Computed values

## CaPb3I8, two-dimensional structure, biaxial strain ε∥ = +0.75%
HSE06@PBE results
calculated minimum direct band gap: 3.789 eV

## RePtSb in #216
AM05 results
net magnetization: 0.40 μB per atom

## AlSc4N5 in #166
DFT-PBE results
softest optical mode frequency at q = 0 (negative if unstable): 121.3 cm^-1

## ScBP2 in P3m1
DFT-PBEsol results
calculated band gap Eg: 0.00 eV

## InGaAl2O6 in R3
MACE-MPA-0+D3(BJ) (machine-learned potential) results
second-order elastic constant C44: 89.84 GPa
ν_VRH: 0.291
longitudinal sound velocity vl (polycrystalline): 7.793 km/s
isotropic aggregate VS: 4.232 km/s
Debye temperature from elastic wave velocities: 655.4 K

## Ti7NiSi8 in Pm
DFT-PBE results
ΔHf: -0.65 eV per atom

## Sn2GeTe3 in #164, (11-20) plane strained biaxially by -2%
DFT-PBEsol results
cell parameter a: 4.278 Å
lattice parameter c: 10.63 Å
calculated density: 6.706 g/cm3
mean nearest-neighbour (NN) spacing: 2.997 Å
shortest Ge–neighbor distance in the first coordination shell: 2.924 Å
maximum distance from Ge to its first-shell neighbors: 2.981 Å

## Fe2Pt3Co3 in #99, (001) plane strained biaxially by +2.4%
DFT-PBEsol results
net magnetization: 1.47 μB per atom

## MoReS3Se in #156, (0001) plane strained biaxially by +1.5%
PBE+D3(BJ) results
lattice strain Δd/d0 of the (0001) planes: -1.216 %

## ScAlO3 in #194
MACE-MPA-0+D3(BJ) (machine-learned potential) results
polycrystalline shear modulus in the Voigt-Reuss-Hill approximation: 105.0 GPa
E_Hill: 268.0 GPa
second-order elastic constant C11: 325.8 GPa
second-order elastic constant C12: 148.8 GPa
second-order elastic constant C13: 141.5 GPa
second-order elastic constant C33: 284.1 GPa
experiment: ScAlO3 (perovskite, Pnma): shear modulus 140 GPa (isotropic aggregate value)

## FeMnCdPb in #99, at 6 gigapascals
WC results
DOS near EF (about ±0.2 eV): 0.868 states/eV per atom
Fermi-surface average of vF: 2.774 10⁵ m/s
spin polarisation near the Fermi level: -53.85 %
largest single-site spin moment (m_max): 3.369 μB

## WTiC in #160
DFT (LDA) results
remark: doubtful: it includes the strain energy of another functional's geometry
ΔHf: -0.43 eV per atom

## KSrCO3F in #187, +1.5% uniaxial strain parallel to [0001]
DFT-PBE results
softest optical mode frequency at q = 0 (negative if unstable): 71.30 cm^-1
average high-frequency dielectric constant: 2.298
static refractive index n(0) averaged over directions: 1.516
double refraction (ne − no): -0.119
experiment: unstrained KSrCO3F (P-6m2): size of the birefringence 0.1049 (at 1064 nm, refractive indices measured at five wavelengths)

## Cd5S4Se in #71
DFT (LDA) results
ΔHf: -0.56 eV per atom

## GeSb2S4, two-dimensional structure
rev-vdW-DF2 results
remark: doubtful
IP: 5.24 eV

## ZrGeO4 in #115
DFT (LDA) results
remark: without LO-TO splitting
highest phonon wavenumber at q = 0 (without LO–TO splitting): 721 cm^-1
experiment: ZrGeO4 (I41/a): highest zone-centre phonon 802 cm⁻¹ (powder, Raman spectroscopy)

## HfWN2 in #187
DFT-PBE results
second-order elastic constant C13: 190.3 GPa
second-order elastic constant C33: 416.2 GPa
second-order elastic constant C44: 144.9 GPa
ν_VRH: 0.277
longitudinal sound velocity vl (polycrystalline): 5.795 km/s
isotropic aggregate VS: 3.220 km/s

## Ni2AgSn in #225
DFT-PBE results
average volume per atom: 14.8 Å³ per atom

## Ca3GeS in #74
DFT (LDA) results
ΔHf: -1.19 eV per atom

## ScPb2TaO6 in #25
SevenNet-l3i5 (machine-learned potential) results
remark: without LO-TO splitting
highest phonon wavenumber at q = 0 (without LO–TO splitting): 709 cm^-1
experiment: ScPb2TaO6 (Fm-3m): highest zone-centre phonon 823 cm⁻¹ (single crystal, Raman scattering)

## MgSnO2 in #99
PET-OMat-S+D3(BJ) (machine-learned potential) results
average volume per atom: 16.6 Å³ per atom

## AlB3N4 in #187
MACE-MPA-0 (machine-learned potential) results
remark: doubtful: it includes the strain energy of another functional's geometry
ΔHf: -0.64 eV per atom

## Sr2TiNbO6 in #123
DFT-PBE results
cell parameter a: 4.007 Å
lattice parameter c: 8.004 Å
calculated density: 5.324 g/cm3
mean nearest-neighbour (NN) spacing: 2.147 Å

## NaBaHfBiO6 in F-43m
HSE06@PBE results
calculated minimum direct band gap: 2.836 eV